First-principles data

[PET-OMat-S (machine-learned potential)] BaSrHgSb2 (Cmc21): arithmetic mean of the Voigt and Reuss shear moduli = 13.88 GPa, isotropic Young's modulus in the Voigt–Reuss–Hill (VRH) scheme = 35.37 GPa, ν (Hill average) = 0.275, longitudinal sound velocity v_l (polycrystalline) = 2.699 km s⁻¹, isotropic aggregate V_S = 1.504 km s⁻¹, Debye temperature from elastic constants = 150.7 K
[SevenNet-l3i5 (machine-learned potential)] TiTa2Mo3 (Cmm2): arithmetic mean of the Voigt and Reuss shear moduli = 29.09 GPa, isotropic Young's modulus in the Voigt–Reuss–Hill (VRH) scheme = 83.18 GPa, ν (Hill average) = 0.430, longitudinal sound velocity v_l (polycrystalline) = 4.513 km s⁻¹, isotropic aggregate V_S = 1.586 km s⁻¹, Debye temperature from elastic constants = 210.0 K
[PET-MAD-S 1.6+D3(BJ) (machine-learned potential)] Cd₃Zn₃SeTe₅ (P3m1, #156): arithmetic mean of the Voigt and Reuss shear moduli = 17.41 GPa, isotropic Young's modulus in the Voigt–Reuss–Hill (VRH) scheme = 46.27 GPa, c11 = 67.47 GPa, c12 = 32.96 GPa, c13 = 29.07 GPa, c33 = 89.75 GPa
[MACE-MPA-0 (machine-learned potential)] La₄CuIn₃ (Pmm2, #25): arithmetic mean of the Voigt and Reuss shear moduli = 11.97 GPa, isotropic Young's modulus in the Voigt–Reuss–Hill (VRH) scheme = 32.42 GPa, ν (Hill average) = 0.354, longitudinal sound velocity v_l (polycrystalline) = 2.878 km s⁻¹, isotropic aggregate V_S = 1.367 km s⁻¹, Debye temperature from elastic constants = 145.4 K
[PET-OMat-S (machine-learned potential)] CaAu3Si (I4mm): arithmetic mean of the Voigt and Reuss shear moduli = 11.81 GPa, isotropic Young's modulus in the Voigt–Reuss–Hill (VRH) scheme = 33.82 GPa, c11 = 103.4 GPa, c12 = 58.63 GPa, c13 = 86.37 GPa, c33 = 106.1 GPa
[DFT-PBEsol] Cu₂HgSiSe₂S₂ (Fmm2, #42): arithmetic mean of the Voigt and Reuss shear moduli = 26.95 GPa, isotropic Young's modulus in the Voigt–Reuss–Hill (VRH) scheme = 72.26 GPa, highest zone-center phonon frequency of the computed cell = 456.6 cm-1, excess enthalpy over a mechanical mixture of I-42m Cu₂HgSiS₄ and I-42m Cu₂HgSiSe₄ = 6.629 meV atom⁻¹, ν (Hill average) = 0.341, longitudinal sound velocity v_l (polycrystalline) = 4.350 km s⁻¹
[MACE-MPA-0+D3(BJ) (machine-learned potential)] Cu₂In₂SO₃ (Cm, #8) (remark: doubtful: the cells may differ in a second way, such as a distortion that only some of them made, so their differences needn't come from the stated change): arithmetic mean of the Voigt and Reuss shear moduli = 27.95 GPa, isotropic Young's modulus in the Voigt–Reuss–Hill (VRH) scheme = 76.03 GPa, highest zone-center phonon frequency of the computed cell = 583.5 cm-1, excess enthalpy over a mechanical mixture of R-3m CuInO₂ and R-3m CuInS₂ = 65.16 meV atom⁻¹
[PET-OMAD-S+D3(BJ) (machine-learned potential)] Mg₃Te₂S (Cm, #8): arithmetic mean of the Voigt and Reuss shear moduli = 11.32 GPa, isotropic Young's modulus in the Voigt–Reuss–Hill (VRH) scheme = 29.96 GPa, highest zone-center phonon frequency of the computed cell = 348.1 cm-1, ν (Hill average) = 0.324
[PET-MAD-S 1.6 (machine-learned potential)] Sr₂CaIn₃Bi₆ (C2/m, #12): arithmetic mean of the Voigt and Reuss shear moduli = 11.89 GPa, isotropic Young's modulus in the Voigt–Reuss–Hill (VRH) scheme = 32.31 GPa, highest zone-center phonon frequency of the computed cell = 157.0 cm-1, excess enthalpy over a mechanical mixture of P4/mmm SrInBi₂ and P4/mmm CaInBi₂ = -1.854 meV atom⁻¹, ν (Hill average) = 0.359, longitudinal sound velocity v_l (polycrystalline) = 2.577 km s⁻¹
[PET-OMAD-S (machine-learned potential)] post-perovskite calcium stannate: arithmetic mean of the Voigt and Reuss shear moduli = 71.92 GPa, isotropic Young's modulus in the Voigt–Reuss–Hill (VRH) scheme = 184.0 GPa, highest zone-center phonon frequency of the computed cell = 655.7 cm-1, ν (Hill average) = 0.279, longitudinal sound velocity v_l (polycrystalline) = 6.443 km s⁻¹, isotropic aggregate V_S = 3.567 km s⁻¹ [measured: CaSnO3 (Pnma): shear modulus = 89.3 GPa (powder, ultrasonic interferometry); CaSnO3 (orthorhombic, Pnma): longitudinal speed of sound = 6.97 km/s (polycrystal); CaSnO3 (perovskite structure, Pnma): transverse speed of sound = 3.87 km/s (polycrystal)]
[PET-OMat-S (machine-learned potential)] AgTaSe₃ (Cmcm, #63): arithmetic mean of the Voigt and Reuss shear moduli = 27.12 GPa, isotropic Young's modulus in the Voigt–Reuss–Hill (VRH) scheme = 71.62 GPa, ν (Hill average) = 0.320, longitudinal sound velocity v_l (polycrystalline) = 3.572 km s⁻¹, isotropic aggregate V_S = 1.837 km s⁻¹, Debye temperature from elastic constants = 219.5 K
[PET-OMat-S (machine-learned potential)] BaCaMo4O8 (Amm2) (remark: doubtful: it relaxed to a cell whose proportions differ from the given one's by over 8%): arithmetic mean of the Voigt and Reuss shear moduli = 62.32 GPa, isotropic Young's modulus in the Voigt–Reuss–Hill (VRH) scheme = 161.7 GPa, highest zone-center phonon frequency of the computed cell = 590.8 cm-1, excess enthalpy over a mechanical mixture of Cmcm CaMo₂O₄ and Cmcm BaMo₂O₄ = 6.723 meV atom⁻¹, ν (Hill average) = 0.297, longitudinal sound velocity v_l (polycrystalline) = 5.976 km s⁻¹
[PET-OMAD-S (machine-learned potential)] KInSe₂ (P-3m1, #164): arithmetic mean of the Voigt and Reuss shear moduli = 19.79 GPa, isotropic Young's modulus in the Voigt–Reuss–Hill (VRH) scheme = 50.61 GPa, c11 = 69.98 GPa, c12 = 29.49 GPa, c13 = 18.38 GPa, c33 = 70.71 GPa
[DFT-r2SCAN] LuBO3 (Pmmn): arithmetic mean of the Voigt and Reuss shear moduli = 44.98 GPa, isotropic Young's modulus in the Voigt–Reuss–Hill (VRH) scheme = 122.9 GPa, ν (Hill average) = 0.366, longitudinal sound velocity v_l (polycrystalline) = 5.666 km s⁻¹, isotropic aggregate V_S = 2.606 km s⁻¹
[PET-OMAD-S (machine-learned potential)] Sr₃CaSb₄N₄ (Cm, #8): arithmetic mean of the Voigt and Reuss shear moduli = 27.06 GPa, isotropic Young's modulus in the Voigt–Reuss–Hill (VRH) scheme = 68.53 GPa, highest zone-center phonon frequency of the computed cell = 649.6 cm-1, excess enthalpy over a mechanical mixture of P21/m CaSbN and P21/m SrSbN = 8.530 meV atom⁻¹, ν (Hill average) = 0.266, longitudinal sound velocity v_l (polycrystalline) = 4.046 km s⁻¹
[DFT-r2SCAN] beta-gallium oxide: arithmetic mean of the Voigt and Reuss shear moduli = 76.27 GPa, isotropic Young's modulus in the Voigt–Reuss–Hill (VRH) scheme = 201.0 GPa, ν (Hill average) = 0.318, longitudinal sound velocity v_l (polycrystalline) = 6.973 km s⁻¹, isotropic aggregate V_S = 3.603 km s⁻¹ [measured: shear modulus = 79.9 GPa (single crystal, resonant ultrasound spectroscopy), Young's modulus = 228 GPa (β, Voigt average from measured single-crystal stiffnesses), Poisson's ratio = 0.31 (single crystal, resonant ultrasound spectroscopy)]
[PET-OMat-S (machine-learned potential)] AlB₃N₃As (Cm, #8): arithmetic mean of the Voigt and Reuss shear moduli = 75.38 GPa, isotropic Young's modulus in the Voigt–Reuss–Hill (VRH) scheme = 192.6 GPa, ν (Hill average) = 0.277, longitudinal sound velocity v_l (polycrystalline) = 8.437 km s⁻¹, isotropic aggregate V_S = 4.683 km s⁻¹, Debye temperature from elastic constants = 705.8 K
[MACE-MPA-0 (machine-learned potential)] SrAuZn2Ga (I4mm): arithmetic mean of the Voigt and Reuss shear moduli = 18.62 GPa, isotropic Young's modulus in the Voigt–Reuss–Hill (VRH) scheme = 49.99 GPa, c11 = 80.16 GPa, c12 = 27.73 GPa, c13 = 48.18 GPa, c33 = 68.83 GPa
[DFT-PBEsol] HfSnO₄ (P2/c, #13): arithmetic mean of the Voigt and Reuss shear moduli = 47.55 GPa, isotropic Young's modulus in the Voigt–Reuss–Hill (VRH) scheme = 130.6 GPa, ν (Hill average) = 0.373, longitudinal sound velocity v_l (polycrystalline) = 5.704 km s⁻¹, isotropic aggregate V_S = 2.564 km s⁻¹
[SevenNet-0 (machine-learned potential)] BaEu₄Ca (P4/mmm, #123): arithmetic mean of the Voigt and Reuss shear moduli = 6.24 GPa, isotropic Young's modulus in the Voigt–Reuss–Hill (VRH) scheme = 16.21 GPa, c11 = 22.40 GPa, c12 = 5.78 GPa, c13 = 11.42 GPa, c33 = 19.82 GPa
[MACE-MPA-0 (machine-learned potential)] HfTi3P2 (I4mm): arithmetic mean of the Voigt and Reuss shear moduli = 83.50 GPa, isotropic Young's modulus in the Voigt–Reuss–Hill (VRH) scheme = 211.0 GPa, c11 = 206.9 GPa, c12 = 116.6 GPa, c13 = 100.5 GPa, c33 = 302.0 GPa
[MACE-MPA-0 (machine-learned potential)] Co₆N (P-31m, #162): arithmetic mean of the Voigt and Reuss shear moduli = 88.36 GPa, isotropic Young's modulus in the Voigt–Reuss–Hill (VRH) scheme = 228.0 GPa, c11 = 310.9 GPa, c12 = 126.8 GPa, c13 = 108.9 GPa, c33 = 320.5 GPa
[MACE-MPA-0 (machine-learned potential)] Ta₂TiMoP₄ (Pmm2, #25): arithmetic mean of the Voigt and Reuss shear moduli = 109.3 GPa, isotropic Young's modulus in the Voigt–Reuss–Hill (VRH) scheme = 272.4 GPa, ν (Hill average) = 0.246, longitudinal sound velocity v_l (polycrystalline) = 6.090 km s⁻¹, isotropic aggregate V_S = 3.535 km s⁻¹, Debye temperature from elastic constants = 474.2 K
[PBEsol+D3(BJ)] SrIn₂P₂ (R-3m, #166): arithmetic mean of the Voigt and Reuss shear moduli = 35.29 GPa, isotropic Young's modulus in the Voigt–Reuss–Hill (VRH) scheme = 88.57 GPa, c11 = 118.3 GPa, c12 = 28.63 GPa, c13 = 35.12 GPa
[DFT-r2SCAN] scandium oxide (R-3, #148): arithmetic mean of the Voigt and Reuss shear moduli = 86.63 GPa, isotropic Young's modulus in the Voigt–Reuss–Hill (VRH) scheme = 218.4 GPa, c11 = 330.9 GPa, c12 = 124.8 GPa, c13 = 74.33 GPa [measured: Sc2O3 (Ia-3): shear modulus = 90.52 GPa (sonic resonance), Young's modulus = 228 GPa (polycrystal, 99.8% dense, ultrasonic pulse-echo)]
[PET-OMat-S (machine-learned potential)] Ti2Ru3Ni (R-3m): arithmetic mean of the Voigt and Reuss shear moduli = 65.36 GPa, isotropic Young's modulus in the Voigt–Reuss–Hill (VRH) scheme = 177.2 GPa, c11 = 313.7 GPa, c12 = 197.6 GPa, c13 = 125.0 GPa, c33 = 324.9 GPa
[DFT-PBEsol] MgHg₄SeTe₄ (R3m, #160): arithmetic mean of the Voigt and Reuss shear moduli = 13.35 GPa, isotropic Young's modulus in the Voigt–Reuss–Hill (VRH) scheme = 36.20 GPa, c11 = 64.39 GPa, c12 = 33.64 GPa, c13 = 28.64 GPa, c33 = 66.91 GPa
[DFT-PBEsol] W₃Nb₂MoRu₃Ni₃ (P-1, #2): arithmetic mean of the Voigt and Reuss shear moduli = 115.2 GPa, isotropic Young's modulus in the Voigt–Reuss–Hill (VRH) scheme = 303.6 GPa, highest zone-center phonon frequency of the computed cell = 255.8 cm-1, excess enthalpy over a mechanical mixture of Pmmm WMoRuNi and Pmmm WNbRuNi = -3.884 meV atom⁻¹, ν (Hill average) = 0.317, longitudinal sound velocity v_l (polycrystalline) = 5.752 km s⁻¹
[DFT-PBEsol] CaPtF (R-3m, #166): arithmetic mean of the Voigt and Reuss shear moduli = 22.66 GPa, isotropic Young's modulus in the Voigt–Reuss–Hill (VRH) scheme = 62.81 GPa, c11 = 168.1 GPa, c12 = 115.0 GPa, c13 = 39.00 GPa, c33 = 133.5 GPa
[PET-MAD-S 1.6 (machine-learned potential)] MgScAu2 (P63/mmc): arithmetic mean of the Voigt and Reuss shear moduli = 32.50 GPa, isotropic Young's modulus in the Voigt–Reuss–Hill (VRH) scheme = 87.21 GPa, c11 = 146.7 GPa, c12 = 63.84 GPa, c13 = 58.13 GPa, c33 = 174.3 GPa
[DFT-PBEsol] MgCdGe₂As₄ (I-4, #82): arithmetic mean of the Voigt and Reuss shear moduli = 26.68 GPa, isotropic Young's modulus in the Voigt–Reuss–Hill (VRH) scheme = 69.50 GPa, c11 = 86.27 GPa, c12 = 46.23 GPa, c13 = 47.50 GPa
[MACE-MPA-0 (machine-learned potential)] Sr₂ScAuO₆ (Fm-3m, #225): arithmetic mean of the Voigt and Reuss shear moduli = 70.29 GPa, isotropic Young's modulus in the Voigt–Reuss–Hill (VRH) scheme = 180.7 GPa, c11 = 270.1 GPa, c12 = 75.27 GPa, c44 = 56.37 GPa, ν (Hill average) = 0.285